DFT results

RbLi5O6 (Imm2); vdW-DF2; atomic volume: 12 Å³/atom
Na4IrO4 (C2/m); DFT (PBEsol); atomic volume: 14 Å³/atom
CrMo<sub>2</sub>W (No. 216); DFT (PBEsol); atomic volume: 14 Å³/atom
Ag<sub>7</sub>Co (No. 139); DFT (PBEsol) (remark: not the ground state); atomic volume: 16 Å³/atom
copper(I) tetracyanoborate (No. 215); HSEsol; atomic volume: 16 Å³/atom
AuPt (No. 129); r²SCAN+SOC; atomic volume: 16 Å³/atom
K6OSI2 (Fm-3m); PBEsol+D3(BJ); atomic volume: 32 Å³/atom
Mg<sub>3</sub>O<sub>12</sub>Si<sub>4</sub>Zn (No. 5); SevenNet-0 (machine-learned potential); atomic volume: 14 Å³/atom
lithia (No. 136), biaxial ε<sub>∥</sub> = -2.4%, (110) plane; DFT (PBEsol); atomic volume: 9 Å³/atom; vs expt.: unstrained Li2O (Fm-3m): volume = 8.18 Å³/atom (diffraction)
Ge<sub>4</sub>Hf<sub>4</sub>PdPt<sub>3</sub> (No. 215); hybrid DFT (HSE06); atomic volume: 19 Å³/atom
Hf<sub>3</sub>P<sub>4</sub>Y<sub>4</sub>Zr (No. 12); PET-OMat-S (machine-learned potential); atomic volume: 21 Å³/atom
CdZn3S2Se2 (Amm2); DFT (PBEsol); atomic volume: 22 Å³/atom
Cu3Au-type Ir<sub>3</sub>Ti; DFT-LDA; atomic volume: 14 Å³/atom; vs expt.: volume = 14.36 Å³/atom (diffraction)
Al<sub>2</sub>O<sub>6</sub>W (No. 162), P = 7.5 GPa; DFT (PBEsol); atomic volume: 9 Å³/atom
Au<sub>2</sub>GeHgS<sub>2</sub>Te<sub>2</sub> (No. 5); optB88-vdW; atomic volume: 29 Å³/atom
CLa<sub>2</sub>NiZn (No. 123); DFT (r2SCAN); atomic volume: 21 Å³/atom
MoSeTe (No. 8); r²SCAN+rVV10; atomic volume: 23 Å³/atom
CdPt<sub>2</sub>Sc (No. 119); BEEF-vdW; atomic volume: 18 Å³/atom
CoMoPtTa (No. 47); DFT (r2SCAN); atomic volume: 14 Å³/atom
Cu<sub>2</sub>SeTe<sub>2</sub> (No. 166); hybrid DFT (HSE06); atomic volume: 22 Å³/atom
CdMg<sub>2</sub>O<sub>4</sub>Zn (No. 8); MACE-MPA-0 (machine-learned potential); atomic volume: 13 Å³/atom
Ca2GeSe3 (P-3m1); PET-OMAD-S (machine-learned potential); atomic volume: 24 Å³/atom
Ne (Pm-3n); DFT-LDA; atomic volume: 15 Å³/atom
Ga<sub>3</sub>N<sub>5</sub>Sc<sub>2</sub> (No. 44); DFT (r2SCAN); atomic volume: 13 Å³/atom